Calculated properties

- Ta<sub>2</sub>OCl<sub>8</sub> (C2/m): r²SCAN+rVV10 mean atomic volume 29.9 Å^3/atom
- NaH<sub>4</sub>I (Immm): r²SCAN+rVV10 mean atomic volume 20.6 Å^3/atom
- CuMg30NbO32 (P4/mmm): r2SCAN meta-GGA mean atomic volume 9.4 Å^3/atom
- Zn<sub>3</sub>Fe<sub>3</sub>As<sub>4</sub>O<sub>16</sub> (P2<sub>1</sub>/c): r²SCAN+U mean atomic volume 12.6 Å^3/atom
- Mg3NiCu2 (Cmmm): r2SCAN meta-GGA mean atomic volume 14.7 Å^3/atom
- Zn<sub>3</sub>Cr<sub>4</sub>Y<sub>2</sub>C<sub>3</sub> (C2/c): r2SCAN meta-GGA mean atomic volume 13.6 Å^3/atom
- AlFePu (C2/m): r2SCAN meta-GGA mean atomic volume 18.4 Å^3/atom
- Bi<sub>3</sub>Y (Pmm2): r²SCAN+rVV10 mean atomic volume 32.8 Å^3/atom
- silver orthotellurate (Ag<sub>6</sub>TeO<sub>6</sub>) (R-3): r2SCAN meta-GGA mean atomic volume 14.3 Å^3/atom
- C15b Be<sub>5</sub>Au: r2SCAN meta-GGA mean atomic volume 9.4 Å^3/atom; vs experiment: volume 9.44 Å³/atom (diffraction)
- CuRb<sub>2</sub>CsCl<sub>5</sub> (Ibam): r²SCAN+rVV10 mean atomic volume 30.4 Å^3/atom
- BiPr<sub>2</sub>Rb<sub>3</sub>S<sub>6</sub> (C2/m): r²SCAN+rVV10 mean atomic volume 29.1 Å^3/atom
- In<sub>2</sub>Ti (P4/mmm): r2SCAN meta-GGA mean atomic volume 21.9 Å^3/atom
- AlBiO<sub>3</sub> (Pmc2<sub>1</sub>): r2SCAN meta-GGA mean atomic volume 11.7 Å^3/atom
- L10 AuAg: r2SCAN meta-GGA mean atomic volume 17.4 Å^3/atom
- CuIrHfSc (F-43m): r2SCAN meta-GGA mean atomic volume 16.9 Å^3/atom
- Tl3Ce2MnS6 (C2/m): r²SCAN+rVV10 mean atomic volume 25.6 Å^3/atom
- HfZn<sub>2</sub>F<sub>8</sub> (C2/m): r2SCAN meta-GGA mean atomic volume 12.6 Å^3/atom
- Al<sub>4</sub>ZnCu<sub>3</sub>La<sub>2</sub> (P-4m2): r2SCAN meta-GGA mean atomic volume 19.0 Å^3/atom
- AuAgTeSe<sub>3</sub> (P2<sub>1</sub>/m): r²SCAN+rVV10 mean atomic volume 24.9 Å^3/atom
- Fe<sub>5</sub>Ge<sub>3</sub> (C2/c): r2SCAN meta-GGA mean atomic volume 13.1 Å^3/atom
- TbB<sub>2</sub>C<sub>2</sub> (P4/mbm): r2SCAN meta-GGA mean atomic volume 10.3 Å^3/atom; vs experiment: volume 10.29 Å³/atom (diffraction)
- NaAgC<sub>2</sub>N<sub>2</sub> (C2/c): r2SCAN meta-GGA mean atomic volume 17.1 Å^3/atom; vs experiment: volume 17.61 Å³/atom (diffraction)
- Ga<sub>3</sub>PtLa<sub>2</sub> (Fmmm): r2SCAN meta-GGA mean atomic volume 23.5 Å^3/atom